silver metagermanate (P2<sub>1</sub>2<sub>1</sub>2<sub>1</sub>); HSE06; cell parameter a: 4.650 angstrom; length of lattice vector b: 7.197 angstrom; c-axis lattice parameter: 10.54 angstrom; mass per unit volume: 6.333 g/cm^3; avg. NN distance r<sub>NN</sub>: 1.910 angstrom; average bond length from Ag to its 2 closest atoms: 2.259 angstrom [observed: a = 4.631, b = 7.139, c = 10.408 Å (X-ray powder diffraction, on the paper's own axes)]
Li2LaYTe4 (P2/m); r2SCAN; cell parameter a: 7.549 angstrom; length of lattice vector b: 4.456 angstrom; c-axis lattice parameter: 7.726 angstrom; mass per unit volume: 5.110 g/cm^3; avg. NN distance r<sub>NN</sub>: 3.085 angstrom; conventional-cell β: 109.9 deg
ordered Cd<sub>0.2</sub>Zn<sub>0.8</sub>Se<sub>0.8</sub>Te<sub>0.2</sub> (Imm2); HSE06; cell parameter a: 4.139 angstrom; length of lattice vector b: 4.157 angstrom; c-axis lattice parameter: 29.47 angstrom; mass per unit volume: 5.353 g/cm^3; avg. NN distance r<sub>NN</sub>: 2.517 angstrom; shortest Se–neighbor distance in the first coordination shell: 2.485 angstrom
Li<sub>2</sub>SnI<sub>4</sub> (C2/m); r2SCAN; cell parameter a: 14.91 angstrom; length of lattice vector b: 4.656 angstrom; c-axis lattice parameter: 7.768 angstrom; mass per unit volume: 4.055 g/cm^3; avg. NN distance r<sub>NN</sub>: 2.818 angstrom; conventional-cell β: 103.5 deg
Ga<sub>3</sub>PSb<sub>2</sub> (Pmm2); r2SCAN; cell parameter a: 4.177 angstrom; length of lattice vector b: 12.55 angstrom; c-axis lattice parameter: 5.888 angstrom; mass per unit volume: 5.205 g/cm^3; avg. NN distance r<sub>NN</sub>: 2.495 angstrom
Ba<sub>2</sub>InO<sub>3</sub>F (P4/nmm), -1% biaxial strain in the (001) plane; r2SCAN; cell parameter a: 4.136 angstrom; c-axis lattice parameter: 14.06 angstrom; mass per unit volume: 6.303 g/cm^3; avg. NN distance r<sub>NN</sub>: 2.342 angstrom; shortest F–neighbor distance in the first coordination shell: 2.711 angstrom; first-shell F bond distance (max.): 3.137 angstrom
GeSi9C2 (Pmm2); r2SCAN; cell parameter a: 3.603 angstrom; length of lattice vector b: 3.604 angstrom; c-axis lattice parameter: 15.29 angstrom; mass per unit volume: 2.922 g/cm^3; avg. NN distance r<sub>NN</sub>: 2.187 angstrom; shortest C–neighbor distance in the first coordination shell: 2.018 angstrom
RuPtCuAl3 (Amm2); r2SCAN; cell parameter a: 3.980 angstrom; length of lattice vector b: 4.021 angstrom; c-axis lattice parameter: 10.39 angstrom; mass per unit volume: 8.802 g/cm^3; avg. NN distance r<sub>NN</sub>: 2.493 angstrom